DFT results

## Cd3Zn3S5Se [P3m1]
DFT-PBEsol results
lattice constant a: 3.977 Å
lattice constant c: 19.68 Å

## Pt2Bi3Sb (platinum bismuth antimonide) [R-3], Pb replacing Sb, 1 out of 4
DFT-PBEsol results
lattice constant a: 9.354 Å
lattice constant c: 11.76 Å
mean distance from the doped site to its 4 nearest neighbours: 2.865 Å
change in volume per atom: 0.681 %

## BiVS4 (bismuth vanadium sulfide) [P-6m2], Pb replacing Bi, 1 out of 4
PBE+D3(BJ) results
lattice constant a: 3.463 Å
lattice constant c: 11.13 Å
mean distance from the doped site to its 6 nearest neighbours: 2.692 Å
change in volume per atom: -4.187 %

## NbW2 intermetallic [P-3m1]
DFT-PBE results
lattice constant a: 4.555 Å
lattice constant c: 2.778 Å
density: 15.32 g/cm³
mean distance to the nearest neighbour: 2.778 Å
mean distance from W to its 8 nearest neighbours: 2.785 Å

## α-NaAsF6
DFT-PBEsol results
lattice constant a: 5.297 Å
lattice constant c: 14.22 Å
experiment: a = 5.336, c = 13.979 Å (powder XRD)

## B6As [R-3m], Se substituting for As, 1 in 4
DFT-PBEsol results
lattice constant a: 6.122 Å
lattice constant c: 11.96 Å
mean distance from the doped site to its 3 nearest neighbours: 1.997 Å
change in volume per atom: 0.548 %

## Cs3Rb3Cl3IBr2 [Cmm2]
DFT-PBEsol results
lattice constant a: 5.816 Å
lattice constant b: 17.47 Å
lattice constant c: 8.280 Å

## ThCr2Si2-type BaRh2As2 [I4/mmm], Cs substituting for Ba, 1 in 5
DFT-r2SCAN results
lattice constant a: 4.047 Å
lattice constant c: 13.32 Å
mean distance from the doped site to its 20 nearest neighbours: 3.751 Å
change in volume per atom: 1.858 %

## Pd6GeSi2 [P3]
DFT-PBE results
lattice constant a: 6.636 Å
lattice constant c: 3.488 Å

## Ti7C3N4 [R3m], S substituting for N (site 3 of 4), 25% S
DFT-r2SCAN results
lattice constant a: 3.068 Å
lattice constant c: 54.23 Å
mean distance from the doped site to its 6 nearest neighbours: 2.514 Å
change in volume per atom: 7.834 %

## Au2Ag3Cu3 intermetallic [P4mm], Pt replacing Au (next to 4 Ag and 8 Cu), 1 out of 8
DFT-PBEsol results
lattice constant a: 3.933 Å
lattice constant c: 7.610 Å
mean distance from the doped site to its 12 nearest neighbours: 2.702 Å
change in volume per atom: -0.557 %

## PbCrO4 (lead chromium oxide) [Cmmm]
DFT-PBEsol results
lattice constant a: 6.667 Å
lattice constant b: 6.711 Å
lattice constant c: 3.131 Å
density: 7.661 g/cm³
mean distance to the nearest neighbour: 1.949 Å
shortest distance between two atoms: 1.892 Å
experiment: PbCrO4 (crocoite, P21/c): density = 6.06 g/cm³ (single crystal, natural crystal)

## ordered Ge0.25Si0.75 [P3m1]
DFT-PBEsol results
lattice constant a: 3.871 Å
lattice constant c: 6.393 Å
density: 3.140 g/cm³
mean distance to the nearest neighbour: 2.371 Å
shortest distance between two atoms other than H: 2.365 Å

## Cd2Hg2SeTe3 [R3m]
DFT-r2SCAN results
lattice constant a: 4.581 Å
lattice constant c: 44.70 Å

## Ge5S2Te3 [Cm]
DFT-PBEsol results
lattice constant a: 7.165 Å
lattice constant b: 4.016 Å
lattice constant c: 16.33 Å
density: 5.773 g/cm³
mean distance to the nearest neighbour: 2.635 Å
β of the conventional cell: 97.43 °

## ordered In0.8Al0.2As [I-4m2], Mg replacing In (site 1 of 2), dopant: Mg, 12.5%
DFT-PBEsol results
lattice constant a: 4.205 Å
lattice constant c: 30.43 Å
mean distance from the doped site to its 4 nearest neighbours: 2.605 Å
change in volume per atom: -0.643 %